Simulation summary

Task: estimate the rVV10 result for Ge4H6Cl10Si4 (space group P-1).
Answer: electron effective mass m* 0.88 m_0

Task: estimate the HSE06 result for Ni5Co2Sn (space group I4/mmm) (at 5 GPa).
Answer: density of states within about 0.2 eV of the Fermi energy 0.360 states/eV per atom, spin polarization around the Fermi energy -35.23 % and highest spin magnetic moment among all atomic sites 2.246 μB

Q: What does LAK give for Ru2RhAl4 (space group R-3m)?
A: The cell volume per atom is 15 Å3/atom.

Task: estimate the r²SCAN-L result for BaCu2SiSe4 (space group I222) (-0.8% uniaxial strain along [100]).
Answer: calculated E_g (direct) 0.987 eV
Measurements on unstrained BaCu2SiSe4 (P3221) find a band gap of 2.62 eV (powder).

Task: estimate the HSE06 result for ZrRhGa (space group Pnma).
Answer: formation energy from the elements -1.0 eV per atom

Task: estimate the N12 result for PdTeO3 (space group P2_1/m) (+1% biaxial strain in the (001) plane).
Answer: median optical excitation energy 4.546 eV

Q: What does PBEsol give for PtPd3Ni4 (space group I4/mmm) (+3% biaxial strain in the (001) plane)?
A: The strain perpendicular to the (001) plane is -4.320 %.

Q: What does PBEsol give for Y3ZrRh4 (space group P4/mmm) (+2% biaxial strain in the (001) plane) (remark: doubtful)?
A: The E_strained − E_unstrained is 9.302 meV atom⁻¹.